indium monoselenide (#140)
functional: PBEsol
lowest q = 0 optical phonon frequency ν_opt (minus sign if imaginary): -43.23 cm⁻¹

Hf1 Mo3 N6 Nb2 (#156)
functional: PBEsol
atomic volume: 10.3 Å³ per atom

Bi1 O3 Ru1 (#221)
functional: r2SCAN
electronic density of states near the Fermi level (within about 0.2 eV): 0.565 states/eV per atom
spin polarisation of the electronic states near the Fermi level: -75.40 %
largest single-site spin moment (m_max): 0.871 μB

Ge2 S1 Se2 Sn2 Te1 (#6), at p = 3 GPa
functional: HSE06@PBE
remark: doubtful: the step to a band edge, which was taken from another method's bands, may not hold here
theoretical lowest direct bandgap: 0.608 eV

GeSi3O8 (Fmm2), at 3 GPa
functional: r2SCAN
maximum distance from Si to its first-shell neighbors: 1.605 Å
relative volume variation: -2.276 %

Mo1 O6 W1 (#35), Cmm2 configuration 2 as starting geometry
functional: r2SCAN
remark: doubtful: a label or description may not fit the structure that was computed
energy relative to the Cmm2 phase (form 1): 0.000 meV per atom

S4 V1 Zr1, nanosheet
functional: PBE
electron work function: 5.77 eV

zirconium nickel tin half-Heusler, (001)-plane biaxial strain: -2%
functional: PBEsol
theoretical lowest direct bandgap: 0.735 eV
experiment: unstrained ZrNiSn (half-Heusler, F-43m): smallest direct gap = 1.0 eV (single crystal, optical reflectivity with Kramers-Kronig analysis)